DFT results

| Formula | Symmetry | System | experiment | Functional | Volume [Å³/atom] |
|---|---|---|---|---|---|
| monoclinic As3Nb4P5Ta4 | Pm | - | - | PET-MAD-S 1.6 (machine-learned potential) | 16.5 |
| monoclinic HgS2Se2Zn3 | Cm | ε_[100] = -0.75%, uniaxial | - | PBEsol | 22.1 |
| KBiTi2O6 | Amm2 | at 8 GPa | - | PET-OMAD-S (machine-learned potential) | 11.5 |
| hexagonal ClPRb4 | P-6m2 | - | - | PW91 | 37.3 |
| orthorhombic BInPSb | Pmm2 | - | - | PBE | 22.1 |
| tetragonal AlO6Sn2Ta | P4/mmm | - | - | LDA | 11.7 |
| trigonal NbS3Se3Sn2 | P3m1 | -4.5% (0001) biaxial strain | - | rev-vdW-DF2 | 22.2 |
| hexagonal Sb4Si3 | P63/m | ε_[1-100] = +1.5%, uniaxial | - | PET-OMAD-S (machine-learned potential) | 31.3 |
| trigonal LaLuO3 (lanthanum lutetium oxide) | P3m1 | - | - | PBEsol | 14.3 |
| Hg4SSe3 | Pm | - | - | PBEsol | 28.1 |
| tetragonal FeNi6Pt | P4/mmm | - | - | PBEsol | 11.1 |
| tetragonal BaO8SrW2 | I-4 | +1.5% (001) biaxial strain | - | PBEsol | 15.7 |
| D022 Mn3Ga | I4/mmm | - | - | revPBE | 13.3 |
| monoclinic As4BIn5PSb | Pm | - | - | PBE | 27.2 |
| TiNbRu4IrAl3 | Amm2 | -2.25% biaxial strain in the (100) plane | - | r²SCAN | 13.8 |
| monoclinic Ge5Si7 | Cm | - | - | r²SCAN | 21.2 |
| hexagonal As2Co2IrNi | P-62m | - | - | PBE | 13.2 |
| hexagonal CGe2Si | P-6m2 | P = 6 GPa | - | rev-vdW-DF2 | 15.2 |
| rhombohedral CoPd | R-3m | ε_[0001] = +1%, uniaxial | - | PBEsol | 12.8 |
| rhombohedral HgPbS2 | R3m | P = 4.5 GPa | - | PBE+D3(BJ) | 21.9 |
| tetragonal Al3CNi9 | P4/mmm | -2.4% (001) biaxial strain | - | PBE | 10.9 |
| TaRuCoPt | P4mm | - | - | PBE | 14.6 |
| tetragonal FNaNb4O5 | P4/mmm | -2% (001) biaxial strain | - | optB88-vdW | 12.7 |
| Hg2STe | R3m | +1.5% uniaxial strain along [11-20] | - | LDA | 28.9 |
| trigonal C3Ge4Sn | P3m1 | +0.5% (0001) biaxial strain | - | PET-OMat-S (machine-learned potential) | 16.2 |
| hexagonal NbSSe | P63mc | - | - | PBE+D3(BJ) | 20.0 |
| novgorodovaite (CaCH2O3Cl) | - | +1% (001) biaxial strain | unstrained CaCH2O3Cl (C2/m): volume = 11.88 Å³/atom (diffraction) | PET-MAD-S 1.6 (machine-learned potential) | 12.0 |
| monoclinic O4SiSn | P2 | -1.6% (100) biaxial strain | - | PBE | 14.4 |
| cubic CoAl (cobalt monoaluminide) | P213 | - | - | PBEsol | 11.7 |
| tetragonal BaGaLiP2 | I-4m2 | ε_[001] = +1%, uniaxial | - | PBE+D3 | 21.2 |
| trigonal BaSb2O6 (barium metaantimonate) | P-31m | +1.6% (0001) biaxial strain | unstrained BaSb2O6 (P-31m): volume = 15.59 Å³/atom (294 K, diffraction) | SevenNet-0 (machine-learned potential) | 16.6 |
| orthorhombic Ag5In3Sb4 | Pmm2 | - | - | PBEsol | 22.7 |